Computed values

Q: What does r²SCAN give for K5Bi2Sb2 in C2/m?
A: The formation energy is -0.54 eV/atom.

Task: estimate the r²SCAN result for PtAg2 in P-3m1.
Answer: atomic volume 16.3 Å3/atom

Task: estimate the r²SCAN result for SnSi in F-43m.
Answer: absorption length at 30.4 nm (TDDFT) 49.9 nm, absorption length at 58.4 nm (TDDFT) 206.2 nm, R(30.4 nm) from TDDFT 0.07 % and R(58.4 nm) from TDDFT 1.2 %

Q: What does r²SCAN give for Ba5Bi3O in Fmmm?
A: The atomic volume is 39.3 Å3/atom.

Q: What does r2SCAN0 give for TiSn2O4 in P42/mbc?
A: The magnetic moment is 0.00 μ_B/atom.

Task: estimate the G₀W₀@r2SCAN (with r2SCAN's spin-orbit coupling added) result for PbSi3O8 in P3221.
Answer: computed lowest direct energy gap at the G0W0 level including spin–orbit interaction 5.04 eV and computed difference between the direct and fundamental band gaps (G0W0+SOC) 0.00 eV

Q: What does r²SCAN give for the (211) face of indium(II) sulfide in I4/mmm?
A: The ionization potential (IP) is 5.23 eV.

Q: What does r²SCAN give for Ti2P in P-62m?
A: The magnetic moment is 0.00 μ_B/atom.

Q: What does r²SCAN give for Fe3Ni6Zn in P21/m?
A: The modulus of rigidity (G) is 84 GPa and the modulus of elasticity is 220 GPa.

Task: estimate the r2SCAN+rVV10 result for Tb5SnTe5 in Cm (remark: 4f moments left out).
Answer: magnetic moment 0.00 μ_B/atom

Q: What does r²SCAN give for ScRu4Ga3 in Im-3m?
A: The K0 is 205 GPa.

Q: What does r2SCAN+rVV10 give for the (001) face of As16S17 in P2 (remark: perhaps lowered by a distortion)?
A: The surface formation energy is 0.13 J m-2.

Q: What does r2SCAN, from the Fermi surface give for Sr4GaSi3 in Pmm2?
A: The mean plasma energy ħω_p is 2.20 eV.

Task: estimate the r²SCAN result for Sc6Ni2Pd in Immm.
Answer: principal plasma energy ratio ħω_p,mid/ħω_p,max 0.95, solar absorption efficiency of a flat surface 43 %, daylight transmittance at a film thickness of 10 nm 27 %, localised surface plasmon Q factor (−ε1/ε2) for 250 nm light 0.287, reflectance at 250 nm 42 % and reflectance contrast between polarisations at 250 nm 8 points

Q: What does Meep, on PBEsol give for TiV3 in P4/nmm (gap: HSE06, wavelength: 248, period: 100, width: 30, height: 150)?
A: The ER of the wire-grid polarizer (WGP) at 248 nm is 25.4 dB and the optical transmission through the wire-grid polarizer (WGP) at 248 nm is 65 %.

Task: estimate the r2SCAN+rVV10 result for Cs2PtS2 in Immm.
Answer: density ρ 6.14 g/cc, energy above the convex hull of competing phases -88 meV atom⁻¹ and cohesive energy 3.89 eV/atom

Q: What does Boltzmann equation in the hybrid HSE06 give for sigma-dinickel diphosphate (temperature: 300) (remark: without scattering by spins)?
A: The orientationally averaged κph at T = 300 K from the BTE with HSE06 force constants is 2.64 W/m·K, the lattice thermal conductivity along the least conductive direction at 300 K (BTE, HSE06) is 2.30 W/m·K and the κL anisotropy (max/min) at 300 K from the HSE06 phonon BTE is 1.31.

Q: What does r²SCAN give for Al4SiO8 in C2/m?
A: The r2SCAN Boltzmann-transport lattice thermal conductivity κl along the best-conducting direction at 300 K is 41.43 W/m·K.

Q: What does HSE06 give for MgMo2O4 in Fd-3m?
A: The magnetic moment is 0.00 μ_B/atom.

Task: estimate the r²SCAN result for Rh2Ge in Pnma.
Answer: atomic volume 13.9 Å3/atom
When it is measured, the volume is 13.73 Å³/atom (diffraction).

Q: What does r²SCAN give for Dy2Pd2Ga in Immm (remark: 4f levels left out)?
A: The computed Eg is 0.00 eV.

Task: estimate the r²SCAN result for the (131) face of Mn2Co in Cmcm.
Answer: surface formation energy 2.10 J m-2

Task: estimate the r²SCAN result for Mg2ZrSn in Fm-3m.
Answer: formation energy 0.17 eV/atom

Task: estimate the Boltzmann equation in the hybrid HSE06 result for ordered MgSnAs0.5P1.5 in C2 (temperature: 300).
Answer: orientationally averaged κph at T = 300 K from the BTE with HSE06 force constants 15.53 W/m·K, lattice thermal conductivity along the least conductive direction at 300 K (BTE, HSE06) 13.88 W/m·K, κL anisotropy (max/min) at 300 K from the HSE06 phonon BTE 1.27, phonon ⟨Γ/ω⟩ at 300 K (HSE06, BTE) 0.77 % and proportion of lattice thermal conductivity due to interband phonon tunnelling at 300 K (Boltzmann transport, HSE06) 0.45 %

Q: What does r²SCAN give for Ni6GaAs in P4/mmm (remark: the magnetic order is undecided)?
A: The magnetic moment is 0.06 μ_B/atom.

Task: estimate the r²SCAN result for Cs10Mo6N15 in R-3c.
Answer: magnetic moment 0.00 μ_B/atom

Q: What does G₀W₀@r2SCAN give for wurtzite boron monophosphide in P63mc?
A: The computed lowest direct energy gap at the G0W0 level including spin–orbit interaction is 3.80 eV and the computed difference between the direct and fundamental band gaps (G0W0+SOC) is 1.89 eV.

Task: estimate the r2SCAN+U result for LTO La2NiO4.
Answer: atomic volume 13.7 Å3/atom
In the lab, it shows a volume of 13.44 Å³/atom (diffraction).

Q: What does anisotropic Eliashberg theory in r2SCAN give for La3MgN in Pm-3m?
A: The anisotropic Eliashberg Tc (r2SCAN, with any spin-orbit correction) is 1.9 K.

Q: What does r²SCAN give for half-Heusler ScNiSb?
A: The atomic volume is 18.7 Å3/atom.

Q: What does r2SCAN+U, with HSE06's ε∞ give for Y2W2O7 in C2/m?
A: The static k value is 23.3.

Q: What does r2SCAN+rVV10 give for baddeleyite-type tantalum oxide nitride?
A: The magnetic moment is 0.00 μ_B/atom.